1. Ho$_{2}$TeSe$_{2}$ (Fddd, #70): HSE06 (remark: 4f levels left out) calculated least direct gap 1.46 eV
2. cadmium zinc sulfide (CdZn$_{2}$S$_{3}$) (Cc, #9): HSE06 calculated least direct gap 2.78 eV, density 4.34 g/cm³, energy above competing phases 10 meV/atom
3. cinnabar CdTe (P3$_{2}$21, #154): HSE06+D3 calculated least direct gap 1.24 eV, density 6.72 g/cm³, energy above competing phases 57 meV/atom [lab value: CdTe (F-43m): band gap = 1.5 eV (bulk); CdTe (phase not stated): density = 5.87 g/cm³ (4 K)]
4. TiICl$_{2}$ (P$\bar{1}$, #2): r2SCAN+U+rVV10 calculated least direct gap 1.64 eV, calculated band gap with spin-orbit coupling 1.59 eV
5. cubic V$_{2}$ZrO$_{7}$ (Pa$\bar{3}$, #205): HSE06 calculated least direct gap 4.18 eV, density 2.88 g/cm³, energy above competing phases -75 meV/atom [lab value: optical gap = 2.05 eV (ceramic, 298 K, UV-vis absorption), density = 3.0223 g/cm³ (cubic, ceramic, 300 K, XRD Rietveld refinement)]
6. In$_{2}$Mg$_{2}$SeS$_{4}$ (P$\bar{3}$m1, #164): HSE06 calculated least direct gap 1.34 eV
7. hexagonal perovskite Nb$_{4}$Ba$_{5}$O$_{15}$: HSE06 calculated least direct gap 4.16 eV, calculated band gap with spin-orbit coupling 4.12 eV [lab value: smallest direct gap = 3.9 eV (powder, diffuse reflectance), band gap = 3.8 eV]
8. P2-type CoNaO$_{2}$: HSE06 calculated least direct gap 4.18 eV
9. Ga$_{2}$Mg$_{2}$Te$_{2}$Se$_{3}$ (P$\bar{3}$m1, #164): rev-vdW-DF2 calculated least direct gap 1.19 eV
10. Li2CdSnS4 (Pmn21): HSE06 calculated least direct gap 3.09 eV [lab value: band gap = 3.26 eV (orthorhombic)]
11. cadmium indium tin phosphide (CdIn$_{2}$SnP$_{4}$) (I$\bar{4}$2m, #121): HSE06 calculated least direct gap 1.30 eV
12. ordered Ga$_{0.75}$Al$_{0.25}$P (P$\bar{4}$3m, #215): HSE06 calculated least direct gap 2.31 eV
13. Mg$_{2}$TeO$_{5}$ (C2/c, #15): HSE06 calculated least direct gap 4.56 eV, calculated band gap with spin-orbit coupling 4.41 eV
14. CdZr2O5 (Cmcm): HSE06 calculated least direct gap 5.21 eV, calculated band gap with spin-orbit coupling 5.13 eV, density 5.36 g/cm³, energy above competing phases 25 meV/atom
15. In2SnSe4 (Pnma): HSE06 calculated least direct gap 1.32 eV, calculated band gap with spin-orbit coupling 1.04 eV
16. zinc beryllium sulfide (Zn$_{3}$BeS$_{4}$) (R3m, #160): r2SCANh calculated least direct gap 3.84 eV, density 3.78 g/cm³, energy above competing phases 39 meV/atom
17. PbSb2O6-type CaSb2O6 (P-31m): HSE06 calculated least direct gap 5.10 eV, calculated band gap with spin-orbit coupling 4.79 eV [lab value: band gap = 3.6 eV (layered structure)]
18. Sc3MoN4 (P2/c): HSE06 calculated least direct gap 1.46 eV
19. Ti2Si2O7 (C2/m): r2SCANh calculated least direct gap 2.41 eV, density 3.63 g/cm³, energy above competing phases 12 meV/atom
20. BiSrBaSbO$_{6}$ (R3, #146): HSE06 calculated least direct gap 3.96 eV
21. PbTi(BO3)2 (R-3): HSE06 calculated least direct gap 4.16 eV, calculated band gap with spin-orbit coupling 3.97 eV, density 5.40 g/cm³, energy above competing phases 15 meV/atom
22. Ca$_{2}$K$_{2}$Ge$_{2}$O$_{7}$ (P$\bar{3}$1m, #162): HSE06 calculated least direct gap 5.68 eV
23. HgNa$_{2}$GeTe$_{4}$ (I$\bar{4}$2m, #121): HSE06 calculated least direct gap 0.57 eV
24. ordered Mg$_{0.5}$Cd$_{0.5}$SiP$_{2}$ (I$\bar{4}$, #82): r2SCAN+rVV10 calculated least direct gap 1.66 eV